Computed values

formula & symmetry & case & theory & remark & result & observed \\
\hline
orthorhombic GeSi$_2$O$_6$ & C222 & +2% strain applied along the [010] axis & DFT-PBEsol & - & volume per atom 14.7 A^3/atom & - \\
W4S5Se3 & Cm & Cm order with 25% unlike pairs & DFT (r2SCAN) & doubtful: it includes the strain energy of another functional's geometry & total energy minus that of the Cm configuration in which 35% of pairs are unlike -1.167 meV per atom & - \\
Pd4Au3Ag2Sn3 & P-3m1 & - & MACE-MPA-0 (machine-learned potential) & - & volume per atom 18.2 A^3/atom & - \\
trigonal Mg$_3$S$_2$Se & P3m1 & - & r2SCAN0+D4 & - & computed smallest valence-to-conduction band gap at the same k-point 4.640 eV & - \\
Cr3Fe3Ge2 & P-6m2 & - & MACE-MPA-0 (machine-learned potential) & - & compression modulus 147 GPa & - \\
tetragonal AlCu & P4/mmm & - & DFT-PBEsol & - & volume per atom 13.0 A^3/atom & AlCu (C2/m): volume = 14.03 Å³/atom (diffraction) \\
LiNbO2S & Cc & +0.75% biaxial strain in the (001) plane & SevenNet-0 (machine-learned potential) & - & strain energy 0.454 meV per atom; average in-plane stress (σ$_{xx}$ + σ$_{yy}$)/2 (tensile > 0) 0.701 GPa & - \\
KSrI3 & P4/mbm & - & DFT-PBE & doubtful & reciprocal of the direction-averaged inverse hole effective mass 1.035 mₑ & - \\
monoclinic TaWCN & Cm & - & DFT-PBEsol & - & total DOS at the Fermi energy 0.094 states/eV per atom & - \\
CdIn & Cmmm & - & PET-OMAD-S (machine-learned potential) & - & E$_{form}$ 0.02 eV per atom & - \\
rhombohedral ordered Ga$_{1.5}$Al$_{0.5}$S$_3$ & R3 & - & DFT (r2SCAN) & - & reciprocal of the direction-averaged inverse hole effective mass 0.599 mₑ & - \\
Ag & - & - & rev-vdW-DF2 & - & c$_{44}$ 47.43 GPa; Voigt-Reuss-Hill Poisson ratio ν$_{VRH}$ 0.366; aggregate compressional wave velocity V$_P$ 3.747 km s⁻¹; isotropic aggregate V$_S$ 1.725 km s⁻¹; Debye temperature from elastic constants 224.2 K & C44 = 44.8 GPa (single crystal, 293 K, ultrasonic), Poisson's ratio = 0.37 (fcc, 298 K), longitudinal speed of sound = 3640 m/s (fcc, 293 K), transverse speed of sound = 1640 m/s, Debye temperature = 215 K (fcc) \\
rhombohedral LiSbOSe & R3m & - & DFT-PBEsol & - & reciprocal of the direction-averaged inverse hole effective mass 0.569 mₑ & - \\
rhombohedral CuPF$_4$ & R$\bar{3}$m & - & DFT (r2SCAN) & - & volume per atom 12.0 A^3/atom & - \\
monoclinic ordered Sc$_2$Se$_{1.5}$Te$_{1.5}$ & C2 & - & PET-OMAD-S (machine-learned potential) & - & Hill shear modulus 16.08 GPa; Hill-averaged Young's modulus 41.34 GPa; Voigt-Reuss-Hill Poisson ratio ν$_{VRH}$ 0.285; aggregate compressional wave velocity V$_P$ 3.193 km s⁻¹; isotropic aggregate V$_S$ 1.750 km s⁻¹; Debye temperature from elastic constants 197.9 K & - \\
monoclinic Ti$_4$CoNi$_3$Si$_4$ & Pm & - & DFT (LDA) & - & electronic DOS in a window of about ±0.4 eV centered on the Fermi energy 0.589 states/eV per atom & - \\